First-principles data

YSc4N5(010) surface (#71), 6.9 Å film
functional: DFT-PBE
surface energy: 1.1 J/m2

zinc-blende Si0.5Ge0.5 (#216)
functional: GFN1-xTB (tight binding)
polycrystalline P-wave velocity: 5.958 km/s
isotropic aggregate V_S: 3.283 km/s
Debye characteristic temperature from elastic data: 382.3 K

ordered GaP0.4As0.6 (#160)
functional: DFT-PBE
unit-cell parameter a: 3.996 Å
c: 48.94 Å
crystal density: 4.676 g/cm³
average nearest-neighbor distance: 2.429 Å
minimum distance between any two atoms: 2.388 Å

Cu2Bi2Al2S3Cl8 (#176), Sn-on-Bi substitution, 1 in 4
functional: DFT (LDA)
remark: doubtful: it includes the strain energy of another functional's geometry
substitution energy E_sub: 0.1 eV

GeSb2S4 (#160), neutral Ge vacancy, 28-atom cell
functional: HSE06@PBE
remark: doubtful: a single step from semilocal orbitals may not be sound here
computed maximum gap around the Fermi energy: 0.753 eV
computed energy separation between the highest filled and lowest empty states: 0.753 eV

TiO2(B) (C2/m), (001) surface, 6.3 Å film
functional: DFT (LDA)
computed direct gap E_g,dir: 2.655 eV
experiment: bulk TiO2 (anatase, I41/amd): smallest direct gap = 3.5 eV

rock-salt ytterbium monosulfide(001) surface, 8.5 Å film
functional: DFT (r2SCAN)
remark: 4f levels left out
computed direct gap E_g,dir: 2.723 eV

PtPdSi(10-10) surface (#189), 16.7 Å film
functional: DFT-PBEsol
workfunction: 4.9 eV

NbVMoO8 (#8), F-on-O substitution (site 5 of 8), 6.25% F
functional: PBE0
computed energy separation between the highest filled and lowest empty states: 2.758 eV
cell spin magnetic moment: 1 μB
largest local spin magnetic moment μ_spin: 0.670 μB

CsPbBrCl2 perovskite (#123)
functional: DFT-PBE
bulk elastic modulus: 21 GPa

ferroelectric sodium nitrite
functional: DFT-PBEsol
unit-cell parameter a: 3.547 Å
b-axis length: 5.419 Å
c: 5.520 Å
crystal density: 2.160 g/cm³
average nearest-neighbor distance: 1.566 Å
average distance d_avg from Na to the 7 nearest atoms: 2.493 Å
experiment: a = 3.502, b = 5.379, c = 5.521 Å (30 K, diffraction, on the paper's own axes), density = 2.168 g/cm³ (given as specific gravity)

GeSiCSn (#115), neutral Si vacancy, 32-atom cell
functional: DFT-PBE
maximum change in position of a host atom: 1.861 Å

Mn2FeGe(100) surface (#40), 8.3 Å film
functional: DFT-PBE
electronic DOS in a window of about ±0.2 eV centered on the Fermi energy: 0.996 states/eV per atom
spin polarisation near the Fermi level: -6.00 %
largest local spin magnetic moment μ_spin: 2.622 μB

Mn3VAl2B4 (#8)
functional: MACE-MPA-0 (machine-learned potential)
formation energy: -0.5 eV/atom

ordered Ga0.2Al0.8P(11-20) surface (#160), 7.7 Å film
functional: DFT (LDA)
conduction band minimum below the vacuum level: 4.6 eV

NiCu2Al3 (#164)
functional: PET-OMat-S (machine-learned potential)
formation energy: -0.4 eV/atom